Simulation summary

| Compound | Space group | Case | observed | Method | Remark | Result |
|---|---|---|---|---|---|---|
| Mo4Se4TeS3 | Cm | Sb substituting for Se (site 1 of 4), 1 in 8 | - | PBE+D3(BJ) | doubtful: the moment doesn't fit the electron count, so bands are partly filled on this k-mesh | calculated largest Eg near the Fermi energy 0.518 eV; calculated energy gap between occupied and unoccupied states 0.000 eV |
| As2In3P | P3m1 | neutral P antisite on the As site (site 1 of 2), 24-atom supercell | undoped As2In3P (alloy, F-43m): band gap 0.7 eV (0 K, transmission edge and photoluminescence) | PBE0 | - | calculated largest Eg near the Fermi energy 1.131 eV; calculated energy gap between occupied and unoccupied states 1.131 eV |
| HfSe6Zr2 | - | nanosheet | - | PBEsol | - | calculated largest Eg near the Fermi energy 0.353 eV; calculated energy gap between occupied and unoccupied states 0.353 eV |
| Sb2SeTe2 | - | sheet, under +0.75% of biaxial strain in its plane | - | PBEsol | - | calculated largest Eg near the Fermi energy 0.729 eV; calculated energy gap between occupied and unoccupied states 0.729 eV |
| Mg2SSe | C2/m | Br atom occupying a S lattice site, in-plane biaxial strain of -2.4%, (11-20) orientation (pseudocubic {110}), 1-in-9 substitution | - | PBEsol | - | calculated largest Eg near the Fermi energy 1.687 eV; calculated energy gap between occupied and unoccupied states 0.000 eV |
| Sc5InN6 | P2/m | - | - | HSEsol | - | calculated largest Eg near the Fermi energy 1.513 eV; calculated energy gap between occupied and unoccupied states 1.513 eV |
| AgCl2Li | R3m | - | - | PBE | - | calculated largest Eg near the Fermi energy 2.568 eV; calculated energy gap between occupied and unoccupied states 2.568 eV |
| Cs2SiAs2 | Ibam | neutral Li interstitial, 30-atom cell | - | r2SCAN | - | calculated largest Eg near the Fermi energy 1.125 eV; calculated energy gap between occupied and unoccupied states 0.000 eV |
| Ti2Si3C5 | Cm | - | - | PBEsol | - | calculated largest Eg near the Fermi energy 1.177 eV; calculated energy gap between occupied and unoccupied states 1.177 eV |
| Ba2H3NO6 | P-62m | - | - | PBEsol | - | calculated largest Eg near the Fermi energy 2.558 eV; calculated energy gap between occupied and unoccupied states 2.558 eV |
| SeTe7W4 | Cm | neutral Se antisite on the Te site (site 3 of 7), 24-atom supercell | - | HSE06 | doubtful: the step to a band edge, which was taken from another method's bands, may not hold here | calculated largest Eg near the Fermi energy 1.212 eV; calculated energy gap between occupied and unoccupied states 1.212 eV |
| BiSbTe3 | - | neutral Sb vacancy in a sheet, 20-atom supercell | - | HSE06 | doubtful: the cell, or its vacuum, may be too small for this result | calculated largest Eg near the Fermi energy 1.160 eV; total spin moment ms of the cell 0.499 μB; largest local magnetic moment (spin contribution) 0.052 μB |
| Bi2Sb2SeTe5 | - | nanosheet | - | PBEsol | - | calculated largest Eg near the Fermi energy 0.654 eV; calculated energy gap between occupied and unoccupied states 0.654 eV |
| 3C-silicon carbide | - | neutral H interstitial, 54-atom supercell | undoped SiC (3C, F-43m): band gap 2.4 eV (300 K) | PBEsol | - | calculated largest Eg near the Fermi energy 1.207 eV; calculated energy gap between occupied and unoccupied states 0.000 eV |
| S3SeSn2 | R-3m | - | - | HSE06@PBE | - | calculated largest Eg near the Fermi energy 1.455 eV; calculated energy gap between occupied and unoccupied states 1.455 eV |
| wurtzite zinc(II) selenide | - | biaxially strained by +2% in the (0001) plane | unstrained ZnSe (wurtzite, P63mc): band gap 2.8 eV (0 K, direct) | AM05 | - | calculated largest Eg near the Fermi energy 1.026 eV; calculated energy gap between occupied and unoccupied states 1.026 eV |
| GeSe2Sn | Pmc2_1 | - | - | r2SCAN | - | calculated largest Eg near the Fermi energy 0.959 eV; calculated energy gap between occupied and unoccupied states 0.959 eV |
| Al3Na7O8 | P-1 | - | - | r2SCAN | - | calculated largest Eg near the Fermi energy 3.535 eV; calculated energy gap between occupied and unoccupied states 3.535 eV |
| potassium tetrachloropalladate (K2PdCl4) | P4/mmm | - | optical gap 1.83 eV (single crystal, 8 K, optical absorption) | HSE06@PBE | doubtful | calculated largest Eg near the Fermi energy 2.986 eV |
| HfO8TiZr2 | Pm | - | - | HSE06 | - | calculated largest Eg near the Fermi energy 3.927 eV; calculated energy gap between occupied and unoccupied states 3.927 eV |
| tetragonal SrTiO3 | I4/mcm | Sc substituting for Ti, 1 in 8 | SrTiO3 (perovskite, I4/mcm): band gap 3.25 eV (single crystal, 8 K, time-gated photoluminescence) | WC | - | calculated largest Eg near the Fermi energy 1.967 eV; calculated energy gap between occupied and unoccupied states 0.000 eV |
| Al2GaInO6 | R3 | neutral In vacancy, 40-atom supercell | - | PBEsol+D3 | - | calculated largest Eg near the Fermi energy 2.638 eV; calculated energy gap between occupied and unoccupied states 0.000 eV |
| t-selenium | - | - | band gap 1.8 eV (grey (trigonal)) | PBEsol | - | calculated largest Eg near the Fermi energy 0.369 eV; calculated energy gap between occupied and unoccupied states 0.369 eV |
| bismuth(III) sulfide (Bi2S3) | - | P atom occupying a S lattice site (3-fold site) in a sheet, x_P = 4.76% | - | HSE06 | - | calculated largest Eg near the Fermi energy 1.173 eV; calculated energy gap between occupied and unoccupied states 0.321 eV; total spin moment ms of the cell 1 μB; largest local magnetic moment (spin contribution) 0.146 μB |